First-principles data

Ge2SSe (Pmc21), sheet, 4 layers by DFT-LDA (remark: doubtful) => ionisation energy 4.55 eV [experiment: Ge2SSe (alloy, Pnma): ionisation energy = 5.6 eV (XPS)]
KF (Fm-3m), (110) surface, 9.4 Å film by DFT (PBEsol) => ionisation energy 5.63 eV [experiment: KF (Fm-3m): ionisation energy = 10.44 eV (photoelectric threshold)]
monoclinic BiSb3Se2Te4 (#8), (010) facet, film 6.3 angstroms in thickness by DFT (PBEsol) => ionisation energy 4.68 eV
monoclinic TiHfS4 (#10), atomically thin sheet, 1-layer-thick film by HSE06 hybrid DFT => ionisation energy 6.52 eV
monoclinic BiSbTe3 (#10), atomically thin sheet, 1-layer-thick film by r2SCAN+rVV10 => ionisation energy 5.27 eV
monoclinic Ge3SSeTe (#8), (010) facet, film 4.0 angstroms in thickness by PW91 => ionisation energy 5.08 eV
beta-InSe, atomically thin sheet, 2 layers thick by DFT-LDA => ionisation energy 5.89 eV
PtHfS2Te2, atomically thin sheet by rSCAN (remark: doubtful) => ionisation energy 4.76 eV
In2SbI, atomically thin sheet by r2SCAN meta-GGA (remark: doubtful) => ionisation energy 4.77 eV
orthorhombic CdAs (#61), (010) facet, film 11.7 angstroms in thickness by DFT (PBE) => ionisation energy 4.59 eV
orthorhombic Ca2BaF6 (#71), (010) facet, film 5.8 angstroms in thickness by DFT (PBE) => ionisation energy 7.06 eV
rhombohedral RbCsH2 (#166), (11-20) facet, film 8.6 angstroms in thickness by DFT (PBEsol) => ionisation energy 3.00 eV
orthorhombic ScKBr4 (#65), (010) facet, film 5.3 angstroms in thickness by HSE06 hybrid DFT => ionisation energy 7.39 eV
SnGeC2, atomically thin sheet by PBE+SOC => ionisation energy 4.64 eV
CaSO4 (F-43m), (110) surface, 6.0 Å film by PBE+D4 => ionisation energy 7.44 eV
hexagonal SrRbCO3F (#187), (11-20) facet, film 7.9 angstroms in thickness by r2SCAN+D3(BJ) => ionisation energy 5.50 eV